tetragonal ordered Na$_2$Se$_{0.5}$S$_{0.5}$ (space group No. 123) / HSE06@PBE / calculated band gap: 3.2 eV
TiTaB2 (space group Amm2) / RPA@r2SCAN / energy of formation: -0.9 eV/atom
orthorhombic Ag$_2$SiSTe$_2$ (space group No. 36) / LDA / volume: 25 Å³/atom
hexagonal YFI$_2$ (space group No. 194), +1.5% biaxial strain in the (11-20) plane / r2SCAN+D3(BJ) (remark: without LO-TO splitting) / top optical phonon: 298 cm-1
orthorhombic Ru-Ir compound RuIr$_5$ (space group No. 65), +2% biaxial strain in the (001) plane / SevenNet-l3i5 (machine-learned potential) / energy relative to the unstrained cell: 11.88 meV/atom / mean in-plane stress, positive in tension: 6.224 GPa
full-Heusler TiRu$_2$Ge, +5.4% shear strain between [110] and [001] / optB88-vdW / calculated band gap: 0.0 eV
orthorhombic Mo-Ni compound MoNi (space group No. 51) / PET-OMAD-S (machine-learned potential) / lowest optical phonon at the zone centre (negative if imaginary): 75.93 cm⁻¹
hexagonal CaZnOS (space group No. 186), +1.5% uniaxial strain along [11-20] / HSE06 / calculated band gap: 4.0 eV; vs observed: CaZnOS (P63mc): optical gap = 4.5 eV (the peak of the host exciton's band, not its onset, at 10 K, by luminescence excitation spectroscopy, on a powder)